Ge2SSe in P21/m by GLLB-SC => theoretical band gap 1.68 eV [experimental value: Ge2SSe (alloy, Pnma): band gap = 1.38 eV (polarised absorption and photoreflectance)]
monoclinic InGa₂Al₂As₅ in No. 8, (010) face, 4.1 Å thin film by PBE => theoretical smallest direct gap 1.798 eV
monoclinic ordered NiGe₀.₅Si₀.₅ in No. 11, (010) face, 8.4 Å thin film by LDA => surface energy 2.05 J/m2
NbMoPd2Si2 in Pmn21, (100) surface, 3.7 Å film by PBE => work function 4.66 eV
hexagonal NaLiBa₂As₂ in No. 189, selenium substituting for arsenic (next to 6 Ba and 3 Na), 1-in-12 replacement by rev-vdW-DF2 (remark: doubtful: the moment doesn't fit the electron count, so bands are partly filled on this k-mesh) => theoretical widest gap near the Fermi level 0.664 eV, theoretical gap between filled and empty levels 0.000 eV
alpha-manganese(II) sulfide in No. 225, arsenic substituting for sulfur, 1-in-16 replacement by PBE (remark: not the ground state) => lattice constant a 5.090 Å, mean distance from the doped site to its 6 nearest neighbours 2.572 Å, change in volume per atom -0.829 %
cubic Ba₂ZrPbO₆ in No. 225 by PBEsol => theoretical widest gap near the Fermi level 2.341 eV, theoretical gap between filled and empty levels 2.341 eV
monoclinic MoReS₄ in No. 12, sheet, 2 ML by r2SCAN => density of states within about 0.2 eV of the Fermi level 0.439 states/eV per atom
orthorhombic ordered W₀.₅Mo₀.₅Si₂ in No. 67 by PBE => lattice constant a 4.559 Å, lattice constant b 7.869 Å, lattice constant c 9.122 Å, density 7.960 g/cm³, mean distance to the nearest neighbour 2.605 Å, shortest distance between two atoms 2.595 Å
Ni2AlAs in Pmn21, (100) surface, 7.0 Å film by PBEsol (remark: doubtful: it includes the strain energy of another functional's geometry) => surface energy 1.66 J/m2
hexagonal WSiC₂ in No. 186, (101̄0) face, 10.8 Å thin film by PBE => mean distance to the nearest neighbour 1.900 Å, distance between the film's outermost nuclei 10.12 Å, shortest distance between two atoms 1.810 Å
trigonal Y₂LuScO₆ in No. 156 by PBE => lattice constant a 3.584 Å, lattice constant c 11.58 Å
GaN (gallium nitride), (10-10) film, thickness of about 8 Å, with substitution of the outermost Ga by Sc by PBE => ionization potential 3.60 eV
D019 Fe3Ga in P63/mmc, (0001) surface, 6.2 Å film by PBEsol => density of states within about 0.2 eV of the Fermi level 1.048 states/eV per atom, spin polarisation near the Fermi level -38.67 %, largest spin moment on one atom 2.359 μB
monoclinic SnPtS₂Se₂ in No. 10, neutral platinum-on-selenium antisite, supercell of 24 atoms by vdW-DF-cx => theoretical widest gap near the Fermi level 0.783 eV, theoretical gap between filled and empty levels 0.783 eV
Zr2TiN3 in I4/mmm, neutral Zr vacancy, 30-atom cell by PBE => density of states within about 0.4 eV of the Fermi level 0.309 states/eV per atom
hcp ruthenium, (101̄0) face, 4.7 Å thin film by PBE => density of states within about 0.2 eV of the Fermi level 1.529 states/eV per atom
B20 AlPt, (001) face, 4.9 Å thin film by r2SCAN => density of states within about 0.2 eV of the Fermi level 0.350 states/eV per atom
MgZn3S3Te in P3m1, P substituting for Te, 1 in 4 by PBEsol => substitution energy 0.36 eV
TaMoSe4 in Cm, sheet, 2 layers by r2SCAN+rVV10 => density of states within about 0.2 eV of the Fermi level 0.521 states/eV per atom
InP (indium phosphide), (110) film, ~8 Å thick by r2SCAN => density of states within about 0.2 eV of the Fermi level 0.271 states/eV per atom
hexagonal TaSe₂ (tantalum diselenide) in No. 194, sheet, 4 ML by PBE+D3(BJ) => cleavage energy 0.57 J/m2
orthorhombic ordered RuP₀.₅Sb₀.₅ in No. 31, (100) face, 6.3 Å thin film by PBE => surface energy 1.17 J/m2
hexagonal La₃AgGeS₇ in No. 173, neutral missing sulfur atom (site 3 of 3), pure-element reservoirs, 24-atom supercell by PBE => formation energy 1.57 eV
rhombohedral CoNiSi₄ in No. 166, neutral silicon-on-cobalt antisite, supercell of 24 atoms by r2SCAN => density of states within about 0.4 eV of the Fermi level 0.229 states/eV per atom
orthorhombic TiCoSi in No. 62, (001) face, 10.3 Å thin film by r2SCAN (remark: doubtful: it includes the strain energy of another functional's geometry) => surface energy 2.90 J/m2
orthorhombic NiSb₂ (nickel diantimonide) in No. 58, (010) face, 15.9 Å thin film by r2SCAN (remark: doubtful: it includes the strain energy of another functional's geometry) => surface energy 0.84 J/m2
trigonal ZrTa₅C₆ in No. 164 by PBEsol => density of states within about 0.4 eV of the Fermi level 0.295 states/eV per atom
monoclinic Co₃NiSi₂ in No. 6 by MACE-MPA-0 (machine-learned potential) => bulk modulus 225 GPa
Sc2AlIn3N6 in Cm by r2SCAN (remark: doubtful) => hole mass (harmonic mean over directions) 1.007 m_e
trigonal HfZr₂CN₂ in No. 164, (101̄0) face, 5.6 Å thin film by PBEsol => density of states within about 0.2 eV of the Fermi level 0.560 states/eV per atom
orthorhombic LiMg₁₄Sn in No. 38, neutral lithium-on-magnesium antisite (site 7 of 7), supercell of 32 atoms by r2SCAN+rVV10 => density of states within about 0.4 eV of the Fermi level 0.353 states/eV per atom